Simulation summary

1. Zn3P2O8 (P-1), -0.75% [010] uniaxial strain: MACE-MPA-0 (machine-learned potential) atomic volume 12 Å3/atom [experimental value: unstrained Zn3P2O8 (C2/c): volume 12.80 Å³/atom (diffraction)]
2. Cr2Ru3Rh3Hg4 (Pmmm): MACE-MPA-0 (machine-learned potential) (remark: without LO-TO splitting) ω_max(Γ) 243 cm-1
3. Sc2In2As3F3 (C2): PET-MAD-S 1.6+D3(BJ) (machine-learned potential) lowest optical phonon frequency at Γ (imaginary shown as negative) 49.79 cm-1
4. Zn2GaMg (Pmma), -2% [001] uniaxial strain: r2SCAN a-axis length 4.064 Å, length of lattice vector b 4.049 Å, c lattice constant 7.910 Å, mass density 5.734 g cm⁻³, mean distance to the closest neighbouring atom 2.721 Å, min. Mg–1NN distance 2.814 Å
5. La2Zr2S7 (Fd-3m): SG4 (remark: doubtful) hole conductivity effective mass (directional harmonic mean) 0.323 m0
6. Ag3GeF7 (R3m), +3% [11-20] uniaxial strain: TASK CBM effective mass 0.54 m0
7. BaAgCuAs2 (P4/nmm): PET-MAD-S 1.6 (machine-learned potential) enthalpy of formation -0.6 eV per atom
8. ScCoC2 (P4/nmm): r2SCAN enthalpy of formation -0.4 eV per atom
9. B6NAs5 (Pmm2): LDA (remark: doubtful: it includes the strain energy of another functional's geometry) enthalpy of formation 0.0 eV per atom
10. Ta2C (I4/mcm): PET-MAD-S 1.6 (machine-learned potential) atomic volume 13 Å3/atom [experimental value: Ta2C (P-3m1): volume 13.77 Å³/atom (293 K, diffraction)]
11. BaCa3O4 (Cmmm): HSE06 a-axis length 7.112 Å, length of lattice vector b 10.03 Å, c lattice constant 3.528 Å, mass density 4.245 g cm⁻³, mean distance to the closest neighbouring atom 2.456 Å, min. O–1NN distance 2.402 Å
12. NiSn4 (P3121), cell parameters taken from IrSn4: r2SCAN mean distance to the closest neighbouring atom 2.754 Å, mean bond length between the Ni site and its 8 nearest neighbours 2.760 Å
13. Fe4Cu3Pt2 (Imm2): r2SCAN atomic volume 13 Å3/atom
14. tetragonal SrCuO2: PET-OMat-S (machine-learned potential) Voigt–Reuss–Hill shear modulus 64.19 GPa, E_VRH 161.1 GPa, stiffness matrix element C11 233.8 GPa, stiffness matrix element C12 118.9 GPa, stiffness matrix element C13 38.78 GPa, stiffness matrix element C33 165.8 GPa
15. hexagonal dilithium peroxide (P63/mmc), uniaxially strained by +1.5% along [1-100], zero transverse strain: HSE06 mean distance to the closest neighbouring atom 1.777 Å, min. Li–1NN distance 1.962 Å, maximum distance from Li to its first-shell neighbors 2.170 Å
16. CdHg3MgSe5 (Imm2), under an applied pressure of 4.5 GPa: r2SCAN+D4 (remark: doubtful) k (589 nm) 0.429, n(193 nm) 2.222
17. Mg2CuGaSe4 (I-4): PBEsol enthalpy of formation -0.8 eV per atom
18. MgTi3Cu4 (R-3m): EAM (force field) compression modulus 108 GPa
19. NaErTe2 (R-3m): r2SCAN (remark: without LO-TO splitting) ω_max(Γ) 156 cm-1
20. 1T-titanium disulphide: LDA electronic density of states near the Fermi level (within about 0.2 eV) 0.234 states/eV per atom, average band velocity magnitude at EF 3.764 10⁵ m/s, Voigt–Reuss–Hill shear modulus 43.40 GPa, E_VRH 104.1 GPa, stiffness matrix element C11 161.9 GPa, stiffness matrix element C12 33.68 GPa
21. Cd2Zn3S3Se2 (R3m), uniaxially strained by +2.4% along [0001], zero transverse strain: PBEsol elastic strain energy 4.300 meV/atom, uniaxial stress (tension positive) 2.748 GPa
22. Sc3Te4 (I-43d), cell parameters taken from Np3Te4: vdW-DF2 electronic density of states near the Fermi level (within about 0.4 eV) 1.085 states/eV per atom
23. Cr2Br7Cl (Cm), cell parameters taken from Mo2Br7Cl: PBE0-1/3 maximum spin magnetic moment on a single atom 2.940 μ_B
24. RbFeF6 (R-3m): PET-OMat-S (machine-learned potential) (remark: without LO-TO splitting) ω_max(Γ) 601 cm-1